| Compound | Space group | Case | Functional | Result | measured |
|---|---|---|---|---|---|
| NaPdAu3C6N6 | P312 | - | PBEsol | ΔHf 0.4 eV per atom | - |
| CsClF2 | R-3m | - | r2SCAN | lattice parameter a 5.016 Å; unit cell dimension c 16.15 Å; theoretical density 2.922 g cm⁻³; mean nearest-neighbor separation 2.152 Å | - |
| Hg3MgS4 | R3m | +1.6% isotropic strain within the (0001) plane | MACE-MPA-0+D3(BJ) (machine-learned potential) | volume 26 A^3/atom | - |
| Pb2ScBiO6 | Fm-3m | - | HSEsol | volume 14 A^3/atom | - |
| CrRb3Te4 | I-43m | -1.5% isotropic strain within the (001) plane | LDA | net magnetic moment μ 0.1 μB/atom | - |
| VTaCSe2 | P3m1 | - | r²SCAN+D3(BJ) | lattice parameter a 3.225 Å; unit cell dimension c 8.868 Å; theoretical density 8.356 g cm⁻³; mean nearest-neighbor separation 2.310 Å | - |
| GaW2C | R-3m | constrained to the Nb2GaC lattice | r2SCAN | stiffness matrix element C44 -66.07 GPa | - |
| SnAg5Sb | P4/mmm | - | r2SCAN | theoretical density 8.878 g cm⁻³; mean nearest-neighbor separation 2.860 Å; lattice parameter a 4.505 Å; unit cell dimension c 7.187 Å; Ag-site bond distance averaged over the first neighbor shell 3.015 Å | - |
| PtSn4-type Sn4Ir | - | - | OFR2 | theoretical bandgap energy 0.0 eV | Sn4Ir (I41/acd): band gap 0 eV (a metal, no gap) |
| SnTe | P63/mmc | - | SevenNet-0 (machine-learned potential) | volume 33 A^3/atom | SnTe (Fm-3m): volume 31.11 Å³/atom (diffraction) |
| Zn4Lu3Si2 | P-62m | - | OFR2 | volume 17 A^3/atom | - |
| C6H2Br4 | P2_1/c | - | PET-MAD-S 1.6+D3(BJ) (machine-learned potential) | volume 18 A^3/atom | - |